Computed values

When AgCNO (P21/m) is measured, the volume is 14.89 Å³/atom (diffraction). We ran rVV10 on AgCNO (space group P21/m) and found that its volume is 15.0 A^3/atom.